## Li8GeO6 (P63cm), -0.5% uniaxial strain along [1-100]
PET-OMat-S (machine-learned potential) results
volume per atom: 10 Å³/atom
experiment: unstrained Li8GeO6 (P63cm): volume 9.37 Å³/atom (diffraction)

## ordered Si0.25Ge0.75 (P-6m2), uniaxial strain ∥ [1-100]: +2%
MACE-MPA-0 (machine-learned potential) results
volume per atom: 23 Å³/atom

## MgAgCu (Imma)
PET-MAD-S 1.6 (machine-learned potential) results
volume per atom: 17 Å³/atom

## MgZn3O4 (Amm2)
rigid-ion Morse (force field) results
volume per atom: 12 Å³/atom

## ordered SnS1.5Se0.5 (P3m1)
PET-OMat-S+D3(BJ) (machine-learned potential) results
volume per atom: 23 Å³/atom

## Tl3Mg (P63/mmc), +3% uniaxial strain along [11-20]
LDA results
volume per atom: 25 Å³/atom

## ordered CdS0.5Se0.5 (Cm)
BLYP results
volume per atom: 30 Å³/atom

## ordered Ta0.5Nb0.5N (Cm), -1% biaxial strain parallel to (010)
PBEsol results
volume per atom: 13 Å³/atom

## Zn6B2C3O3 (Pmm2)
PBE results
volume per atom: 12 Å³/atom

## RuCoNi2Si8 (R3m)
GFN1-xTB (tight binding) results
volume per atom: 15 Å³/atom

## TiRu3O8 (C2/m), uniaxial strain ∥ [001]: -3%
GFN1-xTB (tight binding) results
volume per atom: 10 Å³/atom

## TaNbO5 (Pmm2), +2% biaxial strain parallel to (100)
SevenNet-0 (machine-learned potential) results
volume per atom: 15 Å³/atom

## Hf3In2Ga3 (P-6m2)
PBE results
volume per atom: 21 Å³/atom

## ZrCu2Cd (Fm-3m)
PBE results
volume per atom: 17 Å³/atom

## inverse Heusler Fe2NiSi
PBEsol results
volume per atom: 11 Å³/atom

## Zr5Nb2N7 (C2/m)
PBE results
volume per atom: 12 Å³/atom

## 2H-WSe2, +1% biaxial strain parallel to (0001)
GFN1-xTB (tight binding) results
volume per atom: 19 Å³/atom
experiment: unstrained WSe2 (P63/mmc): volume 20.15 Å³/atom (diffraction)

## CdHg4ZnTe6 (Cm)
PBEsol results
volume per atom: 33 Å³/atom

## Pb3CdSeTe3 (Amm2)
PET-MAD-S 1.6 (machine-learned potential) results
volume per atom: 34 Å³/atom

## AlInO3 (R-3)
r2SCAN results
volume per atom: 11 Å³/atom

## ordered Ga0.8Al0.2P0.2As0.8 (R3m), +1% biaxial strain parallel to (0001)
GFN1-xTB (tight binding) results
volume per atom: 24 Å³/atom

## ordered Mg0.4Zn0.6O (Imm2), uniaxial strain ∥ [100]: -1.5%
rigid-ion Morse (force field) results
volume per atom: 12 Å³/atom

## Sn3Ge4Te7 (C2/m)
PBE results
volume per atom: 29 Å³/atom

## ordered ZnSe0.8Te0.2 (I-4m2)
r2SCAN results
volume per atom: 24 Å³/atom

## Sb2FeGaO6 (R3)
PET-OMat-S (machine-learned potential) results
volume per atom: 13 Å³/atom

## ordered Sc0.25In0.75N (Cm), +2.4% biaxial strain parallel to (001)
PBEsol results
volume per atom: 16 Å³/atom

## ordered Cd0.5Zn0.5Te (Pmn21), +1% biaxial strain parallel to (001)
r2SCAN results
volume per atom: 32 Å³/atom

## WCoSi (P3112)
PBEsol results
volume per atom: 13 Å³/atom

## ordered Nb0.75Ta0.25O2 (C222)
PET-MAD-S 1.6 (machine-learned potential) results
volume per atom: 12 Å³/atom

## MnHfO3 (R3c), +1.5% biaxial strain parallel to (0001)
PBE results
volume per atom: 12 Å³/atom

## VTiSi2 (Cmmm), uniaxial strain ∥ [001]: -1.5%
r2SCAN results
volume per atom: 14 Å³/atom

## Pb2HfNbO6 (P4/mmm)
PBE results
volume per atom: 14 Å³/atom